Computed values

r2SCAN meta-GGA gives CsCu₃O₂ (P3̄m1) a G-modulus of 10 GPa and an E of 26 GPa.

r2SCAN+rVV10 gives BaThAl (R3̄m) an average volume per atom of 38.2 Å³ per atom.

r2SCAN meta-GGA predicts that TaPt2 (Immm) has a volumetric mass density of 20.01 g cm⁻³, a ΔE vs. competing phases of 17 meV atom⁻¹, a crystal binding energy relative to isolated atoms of 7.24 eV/atom and a N(E_F) of 0.50 per eV per atom.

r2SCAN meta-GGA gives Hf₃N₄ (Pnma) an average volume per atom of 11.5 Å³ per atom. As measured, Hf3N4 (I-43d) has a volume of 10.75 Å³/atom (diffraction).

G0W0 from r2SCAN predicts that HfSiO₄ (I4₁/amd) (gap: G0W0) has a calculated minimum direct G0W0 band gap without excitonic effects of 8.60 eV.

r2SCAN meta-GGA predicts that the (202̄1) face of HfMn₆Sn₆ (P6/mmm) has a γ_surf of 1.00 J/m^2.

HSE06 hybrid DFT gives In2GaAlSb4 (I-4) a calculated band gap of 0.85 eV.

r2SCAN meta-GGA predicts that Ba₈Y₄Cu₁₂O₂₅ (Pmmm) has a net magnetic moment μ of 0.00 μB/atom.

r2SCAN+rVV10 gives Rb₂Ge₂Se₅ (R3) an E_f of -0.77 eV/atom.

r2SCAN meta-GGA gives Sr₈Ti₇SiO₂₄ (R3̄) a volumetric mass density of 5.16 g cm⁻³, a ΔE vs. competing phases of 30 meV atom⁻¹ and a crystal binding energy relative to isolated atoms of 6.40 eV/atom.

r2SCAN meta-GGA predicts that NaTa₁₁B₄Bi₂ (I4̄m2) has a G-modulus of 57 GPa and an E of 148 GPa.

HSE06 hybrid DFT predicts that SbAs₃O₆ (P2₁) has a calculated band gap of 4.77 eV.